Calculated properties

* AgIBr (space group No. 2): r²SCAN+rVV10 shear modulus 5.5 GPa, Young's modulus 15.1 GPa, Poisson ratio 0.37, density 5.75 g/cm³, hydrostatic bulk modulus 12.8 GPa, universal anisotropy index 7.3
* La2Cu7Al12 (space group No. 147): r2SCAN shear modulus 39.5 GPa, Young's modulus 104 GPa, Poisson ratio 0.32, density 4.98 g/cm³, hydrostatic bulk modulus 97.4 GPa, universal anisotropy index 1.3
* CsAg2BiS3 (space group No. 14): r²SCAN+rVV10 shear modulus 9.8 GPa, Young's modulus 26.6 GPa, Poisson ratio 0.36, density 5.92 g/cm³, hydrostatic bulk modulus 32.9 GPa, universal anisotropy index 6.2
* Zr4Fe2In5 (space group P2/m): r2SCAN shear modulus 55.3 GPa, Young's modulus 139 GPa, Poisson ratio 0.25, density 7.71 g/cm³, hydrostatic bulk modulus 93.8 GPa, universal anisotropy index 0.27
* LiCrP2O7 (space group P21): r²SCAN+U shear modulus 54.9 GPa, Young's modulus 133 GPa, Poisson ratio 0.21, density 3.07 g/cm³, hydrostatic bulk modulus 70.1 GPa, universal anisotropy index 0.85 [measured: density = 3.09 g/cm³ (calculated from X-ray cell, X-ray diffraction)]
* Sr3Ca2Mg (space group No. 65): r2SCAN shear modulus 6.8 GPa, Young's modulus 17.8 GPa, Poisson ratio 0.31, density 2.24 g/cm³, hydrostatic bulk modulus 15.7 GPa, universal anisotropy index 6.3
* Ta14NbMo (space group No. 65): r2SCAN shear modulus 65.9 GPa, Young's modulus 178 GPa, Poisson ratio 0.35, density 15.8 g/cm³, hydrostatic bulk modulus 204 GPa, universal anisotropy index 0.01
* La3Cu2Ag (space group P4/mmm): r2SCAN shear modulus 20.2 GPa, Young's modulus 53.9 GPa, Poisson ratio 0.34, density 7.10 g/cm³, hydrostatic bulk modulus 55.3 GPa, universal anisotropy index 0.05
* PdSe2O5 (space group C2/c): r²SCAN+rVV10 shear modulus 18.1 GPa, Young's modulus 44.9 GPa, Poisson ratio 0.24, density 4.98 g/cm³, hydrostatic bulk modulus 28.1 GPa, universal anisotropy index 1.4
* Ti2MoNi (space group P4/mmm): r2SCAN shear modulus 72.1 GPa, Young's modulus 190 GPa, Poisson ratio 0.32, density 7.19 g/cm³, hydrostatic bulk modulus 178 GPa, universal anisotropy index 0.38
* ZnBe2Te3 (space group No. 9): r2SCAN shear modulus 35.5 GPa, Young's modulus 87.9 GPa, Poisson ratio 0.24, density 5.27 g/cm³, hydrostatic bulk modulus 55.7 GPa, universal anisotropy index 0.41
* ScCoNiP2 (space group No. 119): r2SCAN shear modulus 92.9 GPa, Young's modulus 236 GPa, Poisson ratio 0.27, density 5.83 g/cm³, hydrostatic bulk modulus 169 GPa, universal anisotropy index 0.19
* Ba2Si (dibarium silicide) (space group No. 225): r2SCAN shear modulus 12.2 GPa, Young's modulus 30.9 GPa, Poisson ratio 0.27, density 3.94 g/cm³, hydrostatic bulk modulus 22.5 GPa, universal anisotropy index 1.1
* CrMoF5 (space group No. 14): r²SCAN+U shear modulus 18.4 GPa, Young's modulus 47.7 GPa, Poisson ratio 0.29, density 3.92 g/cm³, hydrostatic bulk modulus 31.0 GPa, universal anisotropy index 4.3
* defect chalcopyrite mercury gallium sulfide (space group No. 82): r2SCAN shear modulus 23.2 GPa, Young's modulus 59.1 GPa, Poisson ratio 0.27, density 4.85 g/cm³, hydrostatic bulk modulus 43.4 GPa, universal anisotropy index 1.0 [measured: density = 4.9 g/cm³, bulk modulus = 48.1 GPa (defect chalcopyrite, powder, high-pressure experiment)]
* SrTaON2 (space group No. 12): r2SCAN shear modulus 49.0 GPa, Young's modulus 130 GPa, Poisson ratio 0.33, density 6.52 g/cm³, hydrostatic bulk modulus 122 GPa, universal anisotropy index 0.50
* Sr6Pd2Cu (space group No. 12): r²SCAN+rVV10 shear modulus 8.3 GPa, Young's modulus 21.7 GPa, Poisson ratio 0.31, density 3.80 g/cm³, hydrostatic bulk modulus 18.3 GPa, universal anisotropy index 0.28
* BaSbF (space group No. 11): r²SCAN+rVV10 shear modulus 19.0 GPa, Young's modulus 49.9 GPa, Poisson ratio 0.31, density 5.35 g/cm³, hydrostatic bulk modulus 43.4 GPa, universal anisotropy index 0.75
* La6Ge3SeS2 (space group No. 12): r²SCAN+rVV10 shear modulus 36.9 GPa, Young's modulus 93.0 GPa, Poisson ratio 0.26, density 5.75 g/cm³, hydrostatic bulk modulus 65.1 GPa, universal anisotropy index 1.2
* Mn5Ga6 (space group No. 12): r2SCAN shear modulus 47.8 GPa, Young's modulus 120 GPa, Poisson ratio 0.26, density 6.96 g/cm³, hydrostatic bulk modulus 81.4 GPa, universal anisotropy index 1.6
* SrAuGe3 (space group No. 107): r2SCAN shear modulus 28.8 GPa, Young's modulus 76.4 GPa, Poisson ratio 0.33, density 7.69 g/cm³, hydrostatic bulk modulus 73.1 GPa, universal anisotropy index 0.32
* Ni(NO3)2 (nickelous nitrate) (space group No. 148): r²SCAN+U shear modulus 23.5 GPa, Young's modulus 61.2 GPa, Poisson ratio 0.30, density 3.08 g/cm³, hydrostatic bulk modulus 50.8 GPa, universal anisotropy index 0.74
* Ca5SnTe6 (space group No. 12): r²SCAN+rVV10 shear modulus 26.4 GPa, Young's modulus 65.7 GPa, Poisson ratio 0.24, density 4.67 g/cm³, hydrostatic bulk modulus 42.3 GPa, universal anisotropy index 0.95
* LaRh5Ge2 (space group No. 71): r2SCAN shear modulus 57.4 GPa, Young's modulus 155 GPa, Poisson ratio 0.35, density 9.89 g/cm³, hydrostatic bulk modulus 168 GPa, universal anisotropy index 0.63